## RbZnCrF6 (P312, trigonal)
hybrid DFT (HSE06) results
maximum local spin moment: 2.398 μ_B

## WTa2S4Se2 (P-6m2, hexagonal), -3% biaxial strain in the (0001) plane
r2SCAN+D3(BJ) results
cell volume per atom: 19 Å³ per atom

## Hf10Ga6N (P-31m, trigonal)
DFT (r2SCAN) results
calculated band gap: 0.0 eV

## Co2Pt (Cmcm, orthorhombic), -2.4% uniaxial strain along [100]
DFT (PBEsol) results
net magnetization: 1.3 Bohr magnetons per atom

## TaNbC2 (C2/m)
DFT (r2SCAN) results
density of states within about 0.4 eV of the Fermi energy: 0.329 states/eV per atom

## V2CrSi6 (C222, orthorhombic), +2% biaxial strain in the (100) plane
DFT (PBEsol) results
cell volume per atom: 13 Å³ per atom

## Sc2FeTl4Sn2 (I4/mmm, tetragonal)
TM results
remark: doubtful: the cell isn't fully relaxed
heat of formation: 0.0 eV/atom

## Tl2MnSnTe4 (I-42m, tetragonal), -1% biaxial strain in the (001) plane
MACE-MPA-0 (machine-learned potential) results
cell volume per atom: 34 Å³ per atom
observed: unstrained Tl2MnSnTe4 (I-42m): volume = 31.72 Å³/atom (175 K, diffraction)

## TiCo4Al5 (P4/mmm)
MACE-MPA-0 (machine-learned potential) results
remark: without LO-TO splitting
highest optical phonon frequency at Γ: 377 cm⁻¹

## MoSi3C4 (Pmm2, orthorhombic), Pm order
DFT (r2SCAN) results
length of lattice vector a: 3.052 angstrom
unit-cell edge length b: 6.365 angstrom
unit cell dimension c: 4.532 angstrom
theoretical density: 4.305 g/cm³
average nearest-neighbour interatomic distance: 1.895 angstrom

## PtCu (C2/m)
vdW-DF3-opt1 results
remark: doubtful: it includes the strain energy of another functional's geometry
E − E(Pmmn): -27.69 meV per atom

## MoCoPt2 (Pmm2, orthorhombic), spins parallel
DFT (r2SCAN) results
density of states within about 0.4 eV of the Fermi energy: 0.622 states/eV per atom
spin polarisation near the Fermi level: -1.57 %
maximum local spin moment: 2.177 μ_B